DFT results

Task: estimate the r²SCAN result for ordered GaSb0.25As0.75 (Cm) (uniaxially strained by +3% along [001]).
Answer: distance from Ga to its farthest first-shell neighbor 2.631 angstrom and average lateral strain -0.572 %

Task: estimate the HSE06+BSE result for HfCs2ClBr5 (I4mm) (lattice parameters set to Cs2TiClBr5 values).
Answer: binding energy E_bind of the lowest momentum-direct exciton 1.253 eV, lowest optically allowed excitonic transition energy 3.408 eV and index of refraction n at a wavelength of 589 nm accounting for electron-hole attraction 2.049

Q: What does MACE-MPA-0 (machine-learned potential) give for Cu2Sc2Ba3O5S2 (I4/mmm) (under biaxial strain of +1% in the (110) plane, other dimensions fixed)?
A: The E_strained − E_unstrained is 1.927 meV/atom and the average in-plane normal stress (+ tensile, − compressive) is 1.784 GPa.

Q: What does r²SCAN give for Pb3ZnLa5 (P63/mcm) (biaxial ε∥ = -1.6%, (0001) plane)?
A: The average volume per atom is 32 Å^3/atom.

Q: What does HSE give for BiNa6K6As3 (Cm)?
A: The computed bandgap is 0.5 eV.

Q: What does HSE give for Al4CdSb4Se (R3m) (uniaxially strained by -1.2% along [11-20])?
A: The computed lowest direct bandgap is 1.501 eV, the E_strained − E_unstrained is 1.094 meV/atom and the applied uniaxial stress (σ > 0 for tension) is -0.976 GPa.

Task: estimate the PET-MAD-S 1.6+D3(BJ) (machine-learned potential) result for ScInBr6 (Fm-3m).
Answer: compression modulus 37 GPa

Q: What does mBEEF give for BiUTe (P4/nmm) (under biaxial strain of +3% in the (001) plane, other dimensions fixed)?
A: The net magnetic moment μ is 0.9 μB/atom.
In experiments on unstrained BiUTe (P4/nmm), the saturation moment per atom is 0.7333 μB (single crystal, along c, 2 K, VSM magnetisation against field).